Computed values

| formula | space group | system | functional | remark | result | observed |
|---|---|---|---|---|---|---|
| GaZn2LiS4 | I-42m | -2.4% biaxial strain in the (100) plane | B1WC | - | theoretical energy gap 3.59 eV | - |
| Ni2MnTa | I4/mmm | on the lattice of TaMnPt2 | DFT (PBEsol) | - | magnetic moment 0.69 μB/atom | - |
| NiPt4RuSi4 | Amm2 | - | BEEF-vdW | - | V/N 14.6 Å^3/atom | - |
| C23H25NO4 | P-1 | at 2 GPa | HSE06+D3 | - | lattice parameter along the a axis 9.095 Å; lattice constant b 9.907 Å; cell parameter along the c axis 10.73 Å; density 1.439 g/cc; ⟨d_NN⟩ 1.144 Å; smallest first-neighbour distance of nitrogen 1.027 Å | - |
| Al6CoGe2 | P-62m | P-62m order with 50% unlike pairs | MACE-MPA-0 (machine-learned potential) | - | V/N 16.1 Å^3/atom | - |
| AlMo5 | Cmmm | +1.5% biaxial strain in the (010) plane | EAM (force field) | - | V/N 16.3 Å^3/atom | - |
| AlAu | P2_1/m | +1.5% uniaxial strain along [001], other dimensions held | DFT (PBEsol) | - | DOS within ~0.2 eV of E_F 0.238 states/eV per atom; energy relative to the unstrained structure 2.444 meV per atom; tension-positive uniaxial stress 2.975 GPa | - |
| FeAsO4 | C2 | on the lattice of FePO4 | hybrid DFT (HSE06) | - | maximum spin magnetic moment on a single atom 4.164 μ_B | unstrained FeAsO4 (P21/c): ordered moment = 4.01 μB (for Fe, 4.2 K, time-of-flight neutron powder diffraction) |
| HfVBr6 | P-31m | spins parallel | r²SCANh | - | maximum spin magnetic moment on a single atom 2.573 μ_B | - |
| In5Cu2Ag | Cm | -2.4% biaxial strain in the (001) plane | hybrid DFT (HSE06) | doubtful | energy relative to the unstrained structure 6.566 meV per atom | - |
| Sn4Si7C | Pm | +1% biaxial strain in the (010) plane | DFT (r2SCAN) | - | lattice parameter along the a axis 7.040 Å; lattice constant b 3.951 Å; cell parameter along the c axis 9.798 Å; density 4.165 g/cc; ⟨d_NN⟩ 2.332 Å; smallest first-neighbour distance of carbon 1.930 Å | - |
| SrGeSb2O8 | C2/m | - | SOGGA11 | - | CBM effective mass 0.53 mₑ | - |